Compound  Symmetry  Case  Theory  Remark  Highest Γ-point phonon frequency [cm⁻¹]  experiment
AuYSe2  C2/m, no. 12  -  HSE06  without LO-TO splitting  253  -
coesite (SiO2)  C2/c  -  PBEsol  without LO-TO splitting  1195  SiO2 (P42/mnm): highest zone-centre phonon 966.2 cm⁻¹ (Raman)
NiPtRu2  Cmmm, no. 65  -  HSE03  without LO-TO splitting  245  -
AgPdSr2  P4/mmm, no. 123  -  HISS  without LO-TO splitting  138  -
ZnTiMg  P4/nmm, no. 129  -  r2SCAN  without LO-TO splitting  273  -
RhPt5  C2/m  +1.2% uniaxial strain along [100]  HSE06  without LO-TO splitting  207  -
hexagonal-diamond germanium  P6_3/mmc, no. 194  (11-20) in-plane biaxial strain of +1.2%  r2SCAN  without LO-TO splitting  291  unstrained Ge (4-layer polytype, P63/mmc): highest zone-centre phonon 299 cm⁻¹ (powder, Raman)
AlTaIn2B8  P6/mmm, no. 191  -  PBEsol  without LO-TO splitting  866  -
GaY2BP4  Pm  -  PBEsol  without LO-TO splitting  723  -
AlInSe2  Cc, no. 9  -  PBEsol  without LO-TO splitting  368  -
B1 lithium chloride  -  -  LDA  without LO-TO splitting  231  LiCl (Fm-3m): highest zone-centre phonon 201 cm⁻¹ (film, far-infrared transmission)
AlSrB2O6  R-3, no. 148  at the lattice parameters of SrInB2O6  MACE-MPA-0 (machine-learned potential)  without LO-TO splitting  1026  -
SiGe4C  P3m1, no. 156  -  r2SCAN  without LO-TO splitting  646  -
In2Ba3O6  I4/mmm, no. 139  [110], [001] shear strain component = +1.5%  HSE06  without LO-TO splitting  576  -
Co4SiGe  Imma, no. 74  at the lattice parameters of Pd4SiGe  PBEsol  without LO-TO splitting  270  -
Ga7As4Sb3  R3m  -  PBEsol  without LO-TO splitting  255  -
C11b AlCr2  -  -  BEEF-vdW  without LO-TO splitting  382  -
IrNb  Cmmm, no. 65  -  HSE12s  without LO-TO splitting  236  -
AlGa5N2P4  P3m1, no. 156  -  r2SCAN  without LO-TO splitting  639  -
pyrochlore scandium disilicate  Fd-3m, no. 227  external pressure of 2 GPa  PBEsol  without LO-TO splitting  868  -
hexagonal gallium nitride  -  (10-10) in-plane biaxial strain of +1%  GFN1-xTB (tight binding)  without LO-TO splitting  449  unstrained GaN (P63mc): highest zone-centre phonon 692 cm⁻¹ (300 K, inelastic x-ray scattering)
Ge2Si5C  Pmm2, no. 25  -  GFN1-xTB (tight binding)  without LO-TO splitting  656  -
SnZnCa  P6_3mc, no. 186  -  r2SCAN  without LO-TO splitting  224  -
BaMgAgBi  F-43m  -  PBEsol  without LO-TO splitting  128  -
SrRhNi  Imma  -  PET-OMat-S (machine-learned potential)  without LO-TO splitting  192  -
Ga2Al3PBi4  R3m, no. 160  -  SevenNet-0 (machine-learned potential)  without LO-TO splitting  421  -
AuSr2O2Br  R-3m, no. 166  -  BLYP  without LO-TO splitting  540  -
Sr6AsN  C2/m  -3% uniaxial strain along [100], other dimensions held  PBEsol  without LO-TO splitting  305  -
Pd3NiNb4Ta4  I4mm, no. 107  external pressure of 6 GPa  PBEsol  without LO-TO splitting  262  -
SrIr2As2  I4/mmm  -  rev-vdW-DF2  without LO-TO splitting  258  -
Eu10MgCd  I4/mmm  -  PBEsol  without LO-TO splitting  186  -
HfWSe3Te  P3m1, no. 156  at the lattice parameters of WTiSe3Te  r2SCAN+rVV10  without LO-TO splitting  297  -